SevenNet-0 (machine-learned potential) predicts that Rb2ZnGeSe4 (space group P4/nbm) has a volume of 29.8 Å3/atom.
DFT-PBEsol predicts that ScInS2 (space group P63/mmc) (+1% biaxial strain parallel to (10-10), zero out-of-plane strain) (remark: doubtful) has a conduction-band effective mass of 0.39 m0.
DFT (LDA) predicts that a sheet of SnS2 (+2.4% biaxial strain in its plane) (remark: without LO-TO splitting) has a highest Γ-point phonon frequency of 344 cm⁻¹.
DFT-PBEsol predicts that KCu3S2 (space group R-3m) has a volume of 17.8 Å3/atom. When KCu3S2 (C2/m) is measured, the volume is 18.23 Å³/atom (diffraction).